## Ag2SnCl6 in R-3, -1% biaxial strain in the (0001) plane
r2SCAN+D3(BJ) results
total energy per atom referenced to zero strain: 1.207 meV atom⁻¹
average in-plane normal stress (+ tensile, − compressive): -0.642 GPa

## orthorhombic BaSi2, at 4 GPa
r²SCAN results
a-axis lattice constant: 8.693 Å
b lattice parameter: 6.561 Å
length of lattice vector c: 11.26 Å
density: 4.001 g/cc
average nearest-neighbor distance ⟨dNN⟩: 2.685 Å
shortest Ba–neighbor distance in the first coordination shell: 3.299 Å
experiment: BaSi2 (Pnma): a = 8.92, b = 6.75, c = 11.57 Å (diffraction, on the paper's own axes); BaSi2 (orthorhombic BaSi2 type, Pnma) at ambient pressure: density = 3.68 g/cm³

## C32H26N2O4 in P-1, triclinic
r2SCAN+D3(BJ) results
remark: doubtful: the cell isn't fully relaxed
Hill shear modulus: 4.91 GPa
aggregate Young's modulus Y (VRH): 13.21 GPa
ν (Hill average): 0.346

## BaAgTeF in P4/nmm, tetragonal, on the lattice of EuAgTeF
r²SCAN results
Hill shear modulus: 28.54 GPa
aggregate Young's modulus Y (VRH): 76.64 GPa
elastic modulus C11: 134.1 GPa
elastic modulus C12: 67.18 GPa
elastic modulus C13: 70.28 GPa

## Bi4As2S3 in P-3m1, trigonal
rVV10 results
atomic volume: 27.5 Å^3/atom

## CH4N2Te in Pnma, orthorhombic
PBEsol+D3 results
theoretical Eg^dir: 2.774 eV

## alpha-quartz GeO2, -1% uniaxial strain along [0001]
GGA-PBEsol results
electron band mass: 0.40 m0

## BaCaHgP2 in P1, triclinic, P1 order with 64% unlike pairs
r²SCAN results
atomic volume: 27.4 Å^3/atom

## LiAgC2N2 in R-3m, rhombohedral
PET-MAD-S 1.6 (machine-learned potential) results
wavenumber of the lowest-lying optical phonon at the Brillouin zone centre (negative if imaginary): 69.85 cm^-1

## Ti2Co2In in P4/mbm, tetragonal
vdW-DF-cx results
density of states within about 0.2 eV of the Fermi energy: 0.816 states/eV per atom

## Pb3Sb2O8 in C2/m, +3% biaxial strain in the (001) plane
r2SCAN+rVV10 results
theoretical bandgap: 2.22 eV

## Mg2AgF5 in Cmcm
r²SCAN results
electron band mass: 0.57 m0

## V3Ru3Ga2 in R3m
r2SCAN+SOC results
theoretical bandgap: 0.00 eV

## PbZn4S3Se2 in I-4m2, tetragonal
GGA-PBEsol results
wavenumber of the lowest-lying optical phonon at the Brillouin zone centre (negative if imaginary): -45.07 cm^-1

## CdSnSeTe in I-4m2
GGA-PBEsol results
density: 6.819 g/cc
average nearest-neighbor distance ⟨dNN⟩: 2.896 Å
a-axis lattice constant: 5.986 Å
length of lattice vector c: 11.90 Å
mean bond length between the Cd site and its 6 nearest neighbours: 2.988 Å

## BaPdF5 in Immm, orthorhombic, +0.5% biaxial strain in the (001) plane
r²SCAN results
theoretical bandgap: 0.00 eV

## Pb5S2SeTe2 in I4mm, tetragonal
r²SCAN results
remark: doubtful
photon energy at which the absorption coefficient reaches 10 μm⁻¹: 1.454 eV

## HRhS2 in Pmn21
HSE06+D3 results
theoretical Eg^dir: 1.700 eV

## Ni9ZnIn2 in P4/mmm
GGA-PBEsol results
theoretical bandgap: 0.00 eV

## PdS2 in Pnnm, orthorhombic, +3.6% biaxial strain in the (100) plane
DFT-LDA results
density of states within about 0.2 eV of the Fermi energy: 0.559 states/eV per atom

## AlAsSSe3 in P1, triclinic, -0.8% uniaxial strain along [010]
GW (G₀W₀@r2SCAN) results
theoretical Eg^dir: 2.651 eV

## YAuO2 in P63/mmc, -3% uniaxial strain along [11-20]
SCAN results
hole conductivity effective mass (directional harmonic mean): 0.664 m0
total energy per atom referenced to zero strain: 6.736 meV atom⁻¹
axial stress under uniaxial loading (tensile positive): -4.366 GPa

## NaLi2CrF6 in R-3, rhombohedral
WC results
formation energy from the elements: -3.02 eV per atom

## CoNi3Cu4 in P-4m2, tetragonal
GGA-PBEsol results
formation energy from the elements: 0.08 eV per atom